Simulation summary

| Formula | Symmetry | Case | Functional | Remark | V/N [Å^3/atom] | measured |
|---|---|---|---|---|---|---|
| HfSnS2Se2 | P2/m | - | vdW-DF2 | - | 27.3 | - |
| zinc-blende ZnTe | - | - | DFT (PBEsol) | - | 27.9 | volume 28.22 Å³/atom (diffraction) |
| WGaInO₆ | P-31c | - | PET-MAD-S 1.6 (machine-learned potential) | - | 11.4 | - |
| AuAgSn4 | R-3m | - | PET-OMat-S (machine-learned potential) | - | 26.1 | - |
| Mo₃V | Fm-3m | at a pressure of 5 GPa | DFT (PBEsol) | - | 14.4 | - |
| ordered Sn₀.₄Si₀.₂Ge₀.₄ | R3m | -2.4% (0001) biaxial strain | r2SCAN meta-GGA | - | 26.0 | - |
| Pb₂AcNaS₄ | Fmmm | - | HSE06 hybrid DFT | - | 26.7 | - |
| ZnCd₃SSe₃ | P3m1 | uniaxially strained by -0.75% along [1-100] | r2SCAN meta-GGA | - | 26.4 | - |
| KMgPO4 | P21/c | - | r2SCAN meta-GGA | - | 14.8 | - |
| Pd₅CrTe | P4/mmm | - | MACE-MPA-0 (machine-learned potential) | - | 17.1 | - |
| SnHgAu₂S₂Te₂ | Fmm2 | - | DFT (PBEsol) | - | 27.9 | - |
| Sn4TeS7 | P3m1 | - | rVV10 | - | 25.0 | - |
| SbGaO₃ | R3m | - | MACE-MPA-0 (machine-learned potential) | - | 13.4 | - |
| Ti4MoCu3 | P4/mmm | -0.8% uniaxial strain along [100] | DFT (PBEsol) | - | 14.4 | - |
| MnGe₂ | I4/mcm | - | r2SCAN meta-GGA | doubtful | 15.0 | - |
| Al2Se5 | C2/m | at 4.5 GPa | rVV10 | - | 22.7 | - |
| InLa₂Te | Imma | - | DFT (PBEsol) | - | 33.3 | - |
| AuNaCl₄ | C2/c | - | DFT (PBEsol) | - | 25.7 | AuNaCl4 (P21/c): volume 26.29 Å³/atom (diffraction) |
| CuAgAl2Te4 | Ama2 | - | DFT-LDA | - | 28.3 | - |
| InNi₅P | P4/mmm | - | r2SCAN meta-GGA | - | 12.1 | - |
| SrVAlS4 | P4/nbm | - | HSE06 hybrid DFT | - | 24.2 | - |
| CsGeBiI₆ | P312 | - | r2SCAN meta-GGA | - | 51.5 | - |
| C2Cl4N3As | Cmcm | - | r2SCAN+D3(BJ) | - | 20.0 | - |
| CoCaSb₂ | P4/nmm | at a pressure of 6 GPa | r2SCAN meta-GGA | - | 21.3 | - |